DFT results

| crystal | symmetry | system | functional | remark | result |
|---|---|---|---|---|---|
| cubic ReTeS | F$\bar{4}$3m, no. 216 | - | r²SCAN+rVV10 | - | theoretical density 8.97 g cm⁻³; E$_{hull}$ (compound itself excluded from the hull) -26 meV per atom; cohesive energy (E$_{coh}$) 4.89 eV atom⁻¹ |
| tetragonal AcRu$_{2}$Ge$_{2}$ | I4/mmm, no. 139 | (105)-oriented surface | DFT-PBEsol | - | specific surface energy 1.49 J/m² |
| K4Ba8SbAs3O4 | P1 | (001) surface | HSE06, as a correction to r²SCAN+rVV10 | - | IP (HSE06, most stable facet) 2.14 eV; HSE06 electron affinity 0.29 eV |
| hexagonal CsSc$_{2}$AsSe$_{2}$ | P6$_{3}$/mmc, no. 194 | - | r²SCAN+rVV10 | - | bulk modulus K 56 GPa |
| Cu3Au4Al7O14 | R-3m | - | DFT-r2SCAN | - | V/N 10.6 A^3/atom |
| monoclinic Ti$_{2}$RuIr$_{2}$GeSi | Cc, no. 9 | (010)-oriented surface | DFT-r2SCAN | - | specific surface energy 2.14 J/m² |
| rhombohedral Sr$_{2}$La$_{2}$Mg$_{2}$TaSbO$_{12}$ | R3, no. 146 | - | a hybrid's calculation of manganese's light (HSE06 ΔSCF on r²SCAN+U's structure, scaled to measurement) | - | Mn²⁺ photoluminescence (PL) energy 1.66 eV |
| hexagonal YNiGe | P6$_{3}$/mmc, no. 194 | - | DFT-r2SCAN | - | largest atom-resolved magnetic moment 0.23 μ_B; μ$_{0M}$ 0.08 T; abs((N_↑ − N_↓)/(N_↑ + N_↓)) at E$_{F}$ 19 %; magnetic energy difference ΔE = E$_{other}$ − E$_{FM}$ (lowest-energy other order) 9 meV per magnetic atom |
| orthorhombic Lu$_{2}$CoRuGa$_{2}$ | Pmc2$_{1}$, no. 26 | (011)-oriented surface | DFT-r2SCAN | on the second side of (011), next to Co, Ga and Lu | dissociation barrier of adsorbed N$_{2}$ (r2SCAN) 1.01 eV; r²SCAN co-adsorption energy of adjacent N$_{2}$ fragments -1.96 eV |
| tetragonal Cu$_{2}$NiAl | I4/mmm, no. 139 | (111)-oriented surface, no spin | DFT-PBEsol | - | WF 4.68 eV |
| monoclinic CrMnFeAl$_{3}$Si$_{3}$ | C2/m, no. 12 | - | DFT-r2SCAN | - | theoretical density 5.02 g cm⁻³; E$_{hull}$ (compound itself excluded from the hull) 17 meV per atom; cohesive energy (E$_{coh}$) 4.28 eV atom⁻¹ |
| tetragonal Mg$_{4}$CdS$_{5}$ | I$\bar{4}$, no. 82 | - | DFT-HSE06 | - | calculated smallest direct gap 4.01 eV; calculated band gap with SOC 3.98 eV |
| tetragonal CaY$_{4}$Bi$_{4}$Te | I4/mmm, no. 139 | point defect H$_{i}$ | DFT-r2SCAN | in a cell of 20 atoms | binding energy of a single interstitial H atom -0.91 eV; volume occupied by a single inserted H atom 2.5 Å³ |
| monoclinic Bi$_{2}$Si$_{2}$O$_{7}$ | C2/m, no. 12 | - | G0W0 with spin-orbit coupling | - | calculated bandgap energy 3.75 eV |
| trigonal Bi$_{5}$NiPd$_{10}$Te$_{7}$ | P3m1, no. 156 | - | DFT-r2SCAN | - | theoretical density 9.88 g cm⁻³; E$_{hull}$ (compound itself excluded from the hull) 26 meV per atom; cohesive energy (E$_{coh}$) 3.49 eV atom⁻¹; DOS at the Fermi level 0.48 per eV per atom |
| rhombohedral BaW$_{6}$O$_{12}$ | R$\bar{3}$, no. 148 | (10$\bar{1}$1)-oriented surface | DFT-r2SCAN | may be polar | specific surface energy 1.15 J/m² |